Calculated properties

Task: estimate the PBE result for cubic sodium zinc fluoride.
Answer: Poisson's ratio (Hill average) 0.324, longitudinal speed of sound in a polycrystal 5.579 km/s, transverse speed of sound in a polycrystal 2.847 km/s and elastic Debye temperature 401.2 K

Task: estimate the PET-OMAD-S (machine-learned potential) result for LiCu (P4/mmm).
Answer: shear modulus (Hill average) 15.47 GPa, Young's modulus (Hill average) 42.57 GPa, highest zone-centre vibration of the computed cell 465.0 cm⁻¹, Poisson's ratio (Hill average) 0.376, longitudinal speed of sound in a polycrystal 4.048 km/s and transverse speed of sound in a polycrystal 1.806 km/s

Task: estimate the PET-OMAD-S (machine-learned potential) result for ordered Sc$_{0.5}$Al$_{0.5}$N (P$\bar{4}$m2).
Answer: shear modulus (Hill average) 61.53 GPa, Young's modulus (Hill average) 164.4 GPa, elastic constant C11 288.5 GPa, elastic constant C12 73.20 GPa, elastic constant C13 138.2 GPa and elastic constant C33 225.5 GPa

Task: estimate the r2SCAN result for Cu3Au-type PtCu$_{3}$ (remark: doubtful).
Answer: mean Fermi velocity 5.777 10⁵ m/s

Q: What does r2SCAN+rVV10 give for aluminum nitride ((0001) biaxial strain, ε = +2%)?
A: The volume is 11 Å³/atom.
When unstrained AlN (P63mc) is measured, the volume is 10.43 Å³/atom (diffraction).

Task: estimate the PBEsol result for B2 ScRu.
Answer: density of states within about 0.2 eV of the Fermi level 0.896 states/eV per atom, mean Fermi velocity 5.319 10⁵ m/s, shear modulus (Hill average) 57.10 GPa, Young's modulus (Hill average) 152.7 GPa, elastic constant C11 257.2 GPa and elastic constant C12 105.6 GPa
Experimentally, it has a Young's modulus of 155 GPa (B2).

Task: estimate the r2SCAN result for TiIrAl$_{2}$ (I$\bar{4}$m2) (fixed TiAgAl$_{2}$ cell).
Answer: resistivity times mean free path, ρλ (in the basal plane) 24.64 10⁻¹⁶ Ω m² and resistivity times mean free path, ρλ (along c) 7.462 10⁻¹⁶ Ω m²

Q: What does LDA give for aluminum niobate (C2/c)?
A: The bulk modulus is 255 GPa.

Task: estimate the PBEsol+D3(BJ) result for wurtzite zinc sulphide ((0001) biaxial strain, ε = +3%).
Answer: computed band gap 2.1 eV
When unstrained ZnS (2H, P63mc) is measured, the band gap is 3.91 eV (2 K, gap at Gamma).

Task: estimate the PBEsol result for SrGaGeH (P3m1) ((0001) biaxial strain, ε = +0.5%).
Answer: shear modulus (Hill average) 42.12 GPa, Young's modulus (Hill average) 98.89 GPa, elastic constant C11 137.5 GPa, elastic constant C12 30.52 GPa and elastic constant C13 21.75 GPa

Q: What does LDA (VWN) give for Nb2VB6 (R-3m) (remark: doubtful: it includes the strain energy of another functional's geometry)?
A: The energy of mixing from NbB2 and VB2 in the P6/mmm structure is 33.06 meV/atom.

Task: estimate the AM05 result for Nowotny–Juza lithium zinc phosphide.
Answer: volume 15 Å³/atom
Experiment gives it a volume of 16.08 Å³/atom (diffraction).

Task: estimate the PET-OMAD-S (machine-learned potential) result for Mo (Im-3m) (at 7.5 GPa).
Answer: bulk modulus 288 GPa
In the lab, Mo (Im-3m) at ambient pressure shows a bulk modulus of 261.2 GPa.

Task: estimate the PBEsol result for Ti$_{4}$CN$_{2}$ (I4/mmm) (fixed Hf$_{4}$CN$_{2}$ cell).
Answer: density of states within about 0.2 eV of the Fermi level 0.731 states/eV per atom

Task: estimate the PET-OMat-S (machine-learned potential) result for antifluorite sodium telluride ((001) biaxial strain, ε = -0.8%).
Answer: energy relative to the unstrained cell 0.409 meV/atom and mean in-plane stress, positive in tension -0.260 GPa

Task: estimate the LDA result for Hg4Te3S (P-43m).
Answer: bulk modulus 50 GPa

Task: estimate the LDA result for CsBi2 (Fd-3m) (remark: doubtful).
Answer: density of states within about 0.2 eV of the Fermi level 0.323 states/eV per atom

Q: What does PBE+D3 give for AlSb (F-43m) (+3% biaxial strain in the (110) plane)?
A: The energy relative to the unstrained cell is 18.05 meV/atom and the mean in-plane stress, positive in tension is 3.136 GPa.

Q: What does PET-OMAD-S (machine-learned potential) give for antifluorite lithium sulfide (remark: without LO-TO splitting)?
A: The highest zone-center phonon frequency is 379 cm-1.
Experimentally, Li2S (Fm-3m) has a highest zone-centre phonon of 373 cm⁻¹ (powder, Raman spectroscopy).

Q: What does PBEsol give for W$_{2}$IrPt (Pmm2)?
A: The lattice constant a is 2.749 Å, the lattice constant b is 4.448 Å, the lattice constant c is 4.861 Å, the density is 21.09 g/cm³ and the mean distance to the nearest neighbour is 2.728 Å.

Task: estimate the LDA result for AgLi (I41/amd) (on the lattice of AgAl).
Answer: density of states within about 0.2 eV of the Fermi level 0.322 states/eV per atom and mean Fermi velocity 8.818 10⁵ m/s

Task: estimate the MS2 result for TiNbRu$_{2}$ (P4/mmm).
Answer: density of states within about 0.2 eV of the Fermi level 0.668 states/eV per atom and mean Fermi velocity 3.440 10⁵ m/s

Task: estimate the vdW-DF-cx result for AgCu$_{2}$Sb (P$\bar{6}$m2) (fixed InCu$_{2}$Sb cell).
Answer: density of states within about 0.2 eV of the Fermi level 0.476 states/eV per atom and mean Fermi velocity 8.121 10⁵ m/s

Q: What does PBEsol give for half-Heusler NbRuSb (F$\bar{4}$3m) (remark: without LO-TO splitting)?
A: The highest zone-center phonon frequency is 233 cm-1.